First-principles data

NiAs-type magnesium telluride (space group P63/mmc) / PBEsol+D3 / B_0: 50 GPa
fcc cobalt / MACE-MPA-0 (machine-learned potential) / B_0: 206 GPa [observed: bulk modulus 182 GPa (300 K)]